PBE gives Ga4P2AsSb (Amm2) a θD from the mean sound velocity of 334.3 K.
r2SCAN gives YInAlN3 (Imm2) a cell volume per atom of 12.0 Å³/atom.
PBE predicts that Pr4Mn2As5 (P-3m1) has a cell volume per atom of 25.0 Å³/atom.
HSE06 gives MgCd2Zn3Se6 (P31m) a calculated minimum direct band gap of 2.320 eV.
r2SCAN predicts that 4H-SiC (P63mc) (+3% uniaxial strain along [0001], other dimensions held) has a calculated minimum direct band gap of 3.656 eV. As measured, unstrained SiC (3C, F-43m) has a smallest direct gap of 6.0 eV (298 K).
PBEsol gives HfTiO4 (P21212) (+1.5% shear strain between [100] and [010]) an ε(0) of 55.7. In the lab, unstrained HfTiO4 (phase not stated) shows a static permittivity of 34.6 (ceramic, furnace-cooled (low) form).
PBEsol predicts that SrMgS2 (R-3m) has a calculated minimum direct band gap of 3.062 eV.
PBEsol predicts that Co2SSb2O (Pm) ((010) plane strained biaxially by -0.75%) (remark: doubtful) has an electronic DOS in a window of about ±0.2 eV centered on the Fermi energy of 0.235 states/eV per atom.
PBE gives CoAgSnSb (Pmn21) an electronic DOS in a window of about ±0.2 eV centered on the Fermi energy of 0.609 states/eV per atom, a spin polarisation near the Fermi level of -13.68 % and a maximum local spin moment of 0.750 Bohr magnetons.
GFN1-xTB (tight binding) gives ordered AlP0.2As0.8 (R3m) ((0001) plane strained biaxially by +3%) an energy relative to the unstrained structure of 15.25 meV/atom and a mean in-plane stress (negative in compression) of 3.584 GPa.
PET-MAD-S 1.6 (machine-learned potential) predicts that AlIn2GaO6 (R3) has a bulk modulus B of 202 GPa.
r2SCAN gives VNb2GeSi5 (I4mm) an electronic DOS in a window of about ±0.2 eV centered on the Fermi energy of 0.327 states/eV per atom.
HSE06@PBE predicts that K4ZnAs2 (R-3m) has a calculated minimum direct band gap of 1.449 eV.
PBEsol gives La2MnScO6 (P4/mmm) (at p = 3 GPa) (remark: doubtful) a maximum local spin moment of 3.012 Bohr magnetons.
LDA gives rock-salt AgCl (Fm-3m) a direction-averaged optical dielectric constant of 5.387, a zero-frequency electronic refractive index (directional average) of 2.321 and an extraordinary minus ordinary refractive index of 0.000. In the lab, AgCl (Fm-3m) shows an electronic permittivity of 4 (square of refractive index) and a refractive index of 1.978 (at 10500 nm, 297 K).
PBEsol+D3(BJ) predicts that AgAuF4 (I4/mcm) ((001) plane strained biaxially by -1%) has a calculated minimum direct band gap of 0.913 eV.
LDA gives Pb2HfZrO6 (P4/mmm) (remark: doubtful: it includes the strain energy of another functional's geometry) a heat of formation of -2.83 eV per atom.
rev-vdW-DF2 gives paraelectric SbSI (Pnma) (uniaxial strain ε = +2.4% along [010]) (remark: doubtful) a reciprocal of the direction-averaged inverse hole effective mass of 0.527 mₑ.
LDA predicts that LiYPCl (R3m) has an electron effective mass m* of 0.76 mₑ.
r2SCAN gives Pt2Si (P63/mmc) (at 20 GPa) a calculated VBM–CBM gap of 0.00 eV.
r2SCAN predicts that TiNiAl2 (I4/mmm) (uniaxial strain ε = +1.5% along [001]) has an electronic DOS in a window of about ±0.2 eV centered on the Fermi energy of 0.610 states/eV per atom, a Fermi velocity averaged over the Fermi surface of 3.150 10⁵ m/s, a spin polarisation near the Fermi level of 41.28 % and a maximum local spin moment of 1.160 Bohr magnetons.
PBE predicts that cubic SrSnO3 (Pm-3m) has a Poisson's ratio (Hill) of 0.244, a polycrystalline longitudinal sound velocity of 6.526 km s⁻¹, an isotropic aggregate VS of 3.800 km s⁻¹ and a θD from the mean sound velocity of 521.9 K.
PBEsol predicts that HfZr2TiO8 (P2) (at p = 3 GPa) has an electron effective mass m* of 0.79 mₑ.
PBE predicts that B2 CoFe (Pm-3m) (-3.6% biaxial strain in the (001) plane) has an electronic DOS in a window of about ±0.2 eV centered on the Fermi energy of 0.734 states/eV per atom, a Fermi velocity averaged over the Fermi surface of 3.741 10⁵ m/s, a spin polarisation near the Fermi level of -59.36 %, a maximum local spin moment of 2.745 Bohr magnetons, an energy relative to the unstrained structure of 24.03 meV/atom and a mean in-plane stress (negative in compression) of -7.986 GPa. In experiments on unstrained CoFe (Pm-3m), the ordered moment is 2.8 μB (for Fe, ordered alloy, approximate, neutron diffraction and magnetization).